How well do first-principles methods describe SrC2-II (C2/c)?

### Volume
| source | value | notes |
|---|---|---|
| PET-OMAD-S+D3(BJ) (machine-learned potential) | 18.05 Å³/atom | calculated |
| DFT-LDA | 18.05 Å³/atom | calculated |
| MACE-MPA-0 (machine-learned potential) | 19.35 Å³/atom | calculated |
| r2SCAN+rVV10 | 18.96 Å³/atom | calculated |
| PET-OMat-S (machine-learned potential) | 19.48 Å³/atom | calculated |
| PET-MAD-S 1.6 (machine-learned potential) | 19.31 Å³/atom | calculated |
| MACE-MPA-0+D3(BJ) (machine-learned potential) | 18.85 Å³/atom | calculated |
| AFQMC on the volume (with the RPA's size correction) | 19.11 Å³/atom | calculated |
| SCAN+rVV10 | 18.97 Å³/atom | calculated |
| r2SCAN meta-GGA | 19.26 Å³/atom | calculated |
| HSE06 hybrid DFT | 19.26 Å³/atom | calculated |
| GGA-PBEsol | 18.65 Å³/atom | calculated |
| optB88-vdW | 19.22 Å³/atom | calculated |
| GGA-PBE | 19.61 Å³/atom | calculated |
| experiment | 19.25 Å³/atom | diffraction |